Calculated properties

| Formula | Space group | Case | lab value | Theory | Remark | Result |
|---|---|---|---|---|---|---|
| Pt2YSc | #123 | - | - | r2SCAN+SOC | - | density of states within about 0.2 eV of the Fermi level 0.557 states/eV per atom; mean Fermi velocity 6.558 10⁵ m/s |
| ZrPbO4 | I-4m2 | - | - | HSE06+BSE | - | binding energy of the lowest direct exciton 0.398 eV; refractive index at 589 nm with excitons 2.442 |
| Ga2AlInAsSb3 | #6 | - | - | PET-MAD-S 1.6 (machine-learned potential) | - | volume 28.9 Å³/atom |
| LaZnSi | I-4m2 | - | - | DFT-r2SCAN | - | density of states within about 0.2 eV of the Fermi level 0.576 states/eV per atom; Drude plasma energy (mean over directions) 2.946 eV; Drude plasma energy (in the basal plane) 2.813 eV; Drude plasma energy (along c) 3.194 eV; resistivity times mean free path, ρλ (mean over directions) 20.78 10⁻¹⁶ Ω m²; resistivity times mean free path, ρλ (in the basal plane) 23.11 10⁻¹⁶ Ω m² |
| hcp Ag | - | - | volume 17.81 Å³/atom (diffraction) | BEEF-vdW | - | volume 18.6 Å³/atom |
| AlV | #65 | - | - | PET-OMAD-S (machine-learned potential) | doubtful: it relaxed to a cell whose proportions differ from the given one's by over 8%; without LO-TO splitting | highest zone-center phonon 342 cm-1 |
| ZnMg4Se5 | #119 | - | - | PET-OMat-S (machine-learned potential) | - | bulk modulus 46 GPa |
| InCuFeTi | #216 | - | - | DFT-PBEsol | not the ground state | formation energy -0.07 eV/atom |
| AlCsS2 | #15 | +0.8% uniaxial strain along [010] | - | DFT-HSE06 | - | theoretical smallest direct gap 4.426 eV |
| In3VSe4 | I-43m | - | - | DD-r2SCANH | - | theoretical band gap 2.01 eV |
| TiSr6O8 | #225 | - | - | DFT-r2SCAN | - | hole mass (harmonic mean over directions) 1.355 m_e |
| V2NbHfC4 | #65 | - | - | PET-MAD-S 1.6 (machine-learned potential) | - | formation energy -0.65 eV/atom |
| B2 MnPd | Pm-3m | +2.4% biaxial strain in the (001) plane | unstrained MnPd (CuAuI type, P4/mmm): ordered moment 4.4 μB (for Mn, 298 K, neutron diffraction) | SCAN | not the ground state | density of states within about 0.2 eV of the Fermi level 0.362 states/eV per atom; spin polarisation near the Fermi level -31.01 %; largest spin moment on one atom 4.154 μB |
| In5N3Sb2 | #166 | on the lattice of In5N3As2 | - | DFT-r2SCAN | - | lowest optical phonon at the zone centre (negative if imaginary) 50.75 cm⁻¹ |
| Al2InB2N5 | #44 | - | - | optPBE-vdW | - | lowest optical phonon at the zone centre (negative if imaginary) 129.2 cm⁻¹ |
| HfV2C2 | Immm | - | - | DFT-HSE06 | - | density of states within about 0.2 eV of the Fermi level 0.262 states/eV per atom; shear modulus (Hill average) 161.2 GPa; Young's modulus (Hill average) 388.7 GPa; Poisson's ratio (Hill average) 0.205; longitudinal speed of sound in a polycrystal 7.141 km/s; transverse speed of sound in a polycrystal 4.349 km/s |
| CaSr4O5 | #87 | - | - | vdW-DF3-opt2 | - | theoretical band gap 3.32 eV |
| AuK3I2 | #139 | - | - | DFT-HSE06 | - | volume 44.0 Å³/atom |
| HgCd3S3Te | R3m | - | - | DFT-r2SCAN | - | formation energy -0.61 eV/atom |
| Mg2SSe | #122 | -2% biaxial strain in the (001) plane | - | PBE0 | - | theoretical smallest direct gap 4.719 eV |
| SnGe | #156 | +1.5% biaxial strain in the (11-20) plane, other dimensions held | - | DFT-r2SCAN | without LO-TO splitting | highest zone-center phonon 244 cm-1 |
| SnRbH | #11 | - | - | PBEsol+SOC | - | electron effective mass 0.14 m_e |
| IrCoGeSi | Pmn21 | - | - | r2SCAN+rVV10 | - | formation energy -0.37 eV/atom |
| NdHI2 | #194 | +2.25% shear strain between [11-20] and [0001] | - | r2SCANh | - | largest spin moment on one atom 2.717 μB |
| Nb5TaC3N3 | P3m1 | - | - | DFT-HSE06 | - | formation energy -0.94 eV/atom |
| W3Ti | Pm-3n | - | - | DFT (LDA) | - | formation energy 0.07 eV/atom |
| Nb2Lu2S3O5 | #1 | - | - | DFT-r2SCAN | - | hole mass (harmonic mean over directions) 0.929 m_e; highest zone-centre vibration of the computed cell 752.0 cm⁻¹ |
| InAl3PAs3 | P3m1 | - | - | DFT-PBEsol | - | lowest optical phonon at the zone centre (negative if imaginary) 43.33 cm⁻¹ |
| BeHg2SSe2 | #156 | - | - | DFT-PBEsol | - | elastic constant C44 16.69 GPa; Poisson's ratio (Hill average) 0.376; longitudinal speed of sound in a polycrystal 3.296 km/s; transverse speed of sound in a polycrystal 1.468 km/s; elastic Debye temperature 172.4 K |
| Rb2Zn2H4ClF | I4/mmm | - | - | SG4 | - | volume 15.1 Å³/atom |
| W2N | P63/mmc | - | - | optB88-vdW | without LO-TO splitting | highest zone-center phonon 548 cm-1 |
| Co3Al3Ta2 | #21 | - | - | PBEsol+SOC | - | density of states within about 0.4 eV of the Fermi level 0.960 states/eV per atom; largest spin moment on one atom 0.514 μB; largest orbital moment on one atom, in size 0.043 μB |